Computed values

CoCuIn (I4mm), at 8 GPa; DFT-r2SCAN; cell volume per atom: 13.2 Å³/atom
triclinic C4H12I4N2 (P-1, No. 2), under an applied pressure of 4 GPa; DFT-r2SCAN; cell volume per atom: 12.3 Å³/atom [experiment: C4H12I4N2 (P-1) at ambient pressure: volume = 14.31 Å³/atom (85 K, diffraction)]
rhombohedral Ga4In3Sb3As4 (R3m, No. 160), under an applied pressure of 4.5 GPa; DFT-PBEsol; cell volume per atom: 25.7 Å³/atom
hexagonal PbCu2Zr (P6_3/mmc, No. 194); LAK; cell volume per atom: 18.6 Å³/atom